Calculated properties

[r²SCAN+U] FeRuCl6 [P312]: volume = 24.4 Å³/atom
[r2SCAN meta-GGA] rubidium hexafluoroniobate [R-3]: volume = 16.2 Å³/atom
[r2SCAN meta-GGA] (H3O)H2SO4(HSO4)·H2O [P1]: volume = 10.2 Å³/atom [experiment: H4SO5 (P21/c): volume 9.63 Å³/atom (160 K, diffraction)]
[r2SCAN meta-GGA] PbNi2F6 [R32]: volume = 13.5 Å³/atom
[r²SCAN+D4] BiTeF [P63mc]: volume = 27.2 Å³/atom
[r²SCAN+rVV10] Ta2O2N [P-3m1]: volume = 11.4 Å³/atom
[r²SCAN+D4] Ag3BiS3 [R3c]: volume = 22.1 Å³/atom
[r²SCAN+U] CoSnWO6 [P42nm]: volume = 11.4 Å³/atom
[r²SCAN+rVV10] CsPbO(CO3) [P1]: volume = 17.0 Å³/atom
[r2SCAN meta-GGA] Pb2AuReO6 [P-1]: volume = 18.8 Å³/atom
[r²SCAN+D4] P8S19 [R3]: volume = 26.5 Å³/atom
[r2SCAN meta-GGA] GdRu2AlC [Cmcm]: volume = 15.8 Å³/atom
[r²SCAN+rVV10] Na2FeBr4 [Cmmm]: volume = 27.1 Å³/atom
[r2SCAN meta-GGA] K2LiNbF6 [I4/mmm]: volume = 13.8 Å³/atom
[r2SCAN meta-GGA] nickel diarsenide [C2/c]: volume = 17.7 Å³/atom [experiment: NiAs2 (Pnnm): volume 16.29 Å³/atom (diffraction)]
[r2SCAN meta-GGA] cubic CoZrF6 [Fm-3m]: volume = 16.4 Å³/atom [experiment: volume 15.93 Å³/atom (diffraction)]
[r2SCAN meta-GGA] iron trifluoride [P6322]: volume = 11.7 Å³/atom [experiment: FeF3 (R-3c): volume 12.98 Å³/atom (diffraction)]
[DFT (PBE)] YNi12B6 [R-3m]: volume = 10.1 Å³/atom
[r²SCAN+rVV10] K3LaSb2 [I-42d]: volume = 42.4 Å³/atom
[r2SCAN meta-GGA] MnFe3N [P4/mmm]: volume = 11.2 Å³/atom
[DFT (PBE)] Gd2HfTaN4 [P2/m]: volume = 12.9 Å³/atom
[r²SCAN+rVV10] LiAgB2O4 [I-4]: volume = 8.4 Å³/atom
[r²SCAN+U] Li2ZnF4 [Cmmm], spin-restricted: volume = 10.3 Å³/atom
[r2SCAN meta-GGA] YNi5Ge3 [Cmcm]: volume = 14.3 Å³/atom
[r2SCAN meta-GGA] Rb2NiO2 [I4/mmm]: volume = 22.6 Å³/atom [experiment: volume 22.82 Å³/atom (diffraction)]
[r2SCAN meta-GGA] Fe3V2O8 [R-3m]: volume = 10.9 Å³/atom
[r²SCAN+rVV10] RbLiF2 [I-42d]: volume = 14.8 Å³/atom [experiment: RbLiF2 (C2/c): volume 15.92 Å³/atom (diffraction)]
[DFT (PBE)] FeCo2B [Pnma]: volume = 9.6 Å³/atom
[r2SCAN meta-GGA] OsBe2 [Pnma]: volume = 9.6 Å³/atom
[DFT-LDA] vanadium diantimonide [I4/mcm]: volume = 19.1 Å³/atom [experiment: volume 20.18 Å³/atom (293 K, diffraction)]
[DFT (PBE)] 2H-molybdenum ditelluride: volume = 28.0 Å³/atom [experiment: volume 24.96 Å³/atom (diffraction)]
[r2SCAN meta-GGA] In4PbBi5 [R3m]: volume = 38.8 Å³/atom